Calculated properties

revTPSS gives δ2-MoN (+1.5% strain applied along the [11-20] axis) an average DOS within approximately ±0.2 eV of the Fermi level of 0.462 states/eV per atom and a Fermi velocity averaged over the Fermi surface of 6.983 10⁵ m/s. PBEsol predicts that Zr2NC (R-3m, #166) has an average DOS within approximately ±0.2 eV of the Fermi level of 0.251 states/eV per atom and a Fermi velocity averaged over the Fermi surface of 8.171 10⁵ m/s. PBE gives CdCuS2 (P-4m2, #115) an average DOS within approximately ±0.2 eV of the Fermi level of 0.802 states/eV per atom and a Fermi velocity averaged over the Fermi surface of 2.908 10⁵ m/s. PBEsol gives In2NP (P3m1, #156) (-0.8% (10-10) biaxial strain) an average DOS within approximately ±0.2 eV of the Fermi level of 0.121 states/eV per atom, an energy difference ΔE with respect to the unstrained lattice of 1.122 meV per atom and an avg. in-plane stress (+ = tension) of -1.085 GPa. r2SCAN+rVV10 gives Ti3SSe5 (P3m1, #156) an average DOS within approximately ±0.2 eV of the Fermi level of 0.236 states/eV per atom. PBE+D3(BJ) predicts that SnZnAs2 (R3m, #160) has an average DOS within approximately ±0.2 eV of the Fermi level of 0.065 states/eV per atom and a relative energy E_rel (reference: P3m1 structure) of -15.90 meV per atom. PBEsol predicts that AlRh (R-3m, #166) has an average DOS within approximately ±0.2 eV of the Fermi level of 0.691 states/eV per atom, a Fermi velocity averaged over the Fermi surface of 5.339 10⁵ m/s and a relative energy E_rel (reference: P3m1 structure) of -335.5 meV per atom. PBEsol gives NbHfSrPbO6 (F-43m, #216) (-0.5% (001) biaxial strain) an average DOS within approximately ±0.2 eV of the Fermi level of 0.332 states/eV per atom, an energy difference ΔE with respect to the unstrained lattice of 0.986 meV per atom and an avg. in-plane stress (+ = tension) of -2.091 GPa. MS2 predicts that L11 CuPt (R-3m, #166) (+2% (0001) biaxial strain) has an average DOS within approximately ±0.2 eV of the Fermi level of 0.513 states/eV per atom and a Fermi velocity averaged over the Fermi surface of 6.330 10⁵ m/s. PBEsol gives SrCN2 (R-3m, #166) (remark: doubtful) an average DOS within approximately ±0.2 eV of the Fermi level of 0.146 states/eV per atom. PBEsol gives InSc2B2N5 (Immm, #71) (at p = 6 GPa) an average DOS within approximately ±0.2 eV of the Fermi level of 0.118 states/eV per atom. PBE predicts that PtIr6 (R-3m, #166) ([0001] axis strained by +1%, remaining dimensions unchanged) has an average DOS within approximately ±0.2 eV of the Fermi level of 1.113 states/eV per atom, an energy difference ΔE with respect to the unstrained lattice of 2.663 meV per atom and a uniaxial tensile stress (negative in compression) of 5.715 GPa. optB88-vdW gives Co3Ge2 (P-6m2) (-1.5% uniaxial strain along [0001]) an average DOS within approximately ±0.2 eV of the Fermi level of 0.840 states/eV per atom, a degree of spin polarisation around EF of -22.70 % and a maximum spin magnetic moment on a single atom of 0.765 Bohr magnetons. PBEsol gives NbZrSe2Te2 (P2/m, #10) an average DOS within approximately ±0.2 eV of the Fermi level of 0.574 states/eV per atom, a shear modulus (VRH average) of 24.15 GPa and an E_VRH of 57.73 GPa. revPBE gives a sheet of ReTe2 an average DOS within approximately ±0.2 eV of the Fermi level of 0.668 states/eV per atom. LAK predicts that SnMn3C (Pm-3m, #221) (-2% (001) biaxial strain) has an average DOS within approximately ±0.2 eV of the Fermi level of 0.546 states/eV per atom, a degree of spin polarisation around EF of -44.82 % and a maximum spin magnetic moment on a single atom of 3.054 Bohr magnetons. Measurements on unstrained SnMn3C (cubic antiperovskite, Pm-3m) find an ordered moment of 2.4 μB (powder, for Mn, neutron diffraction).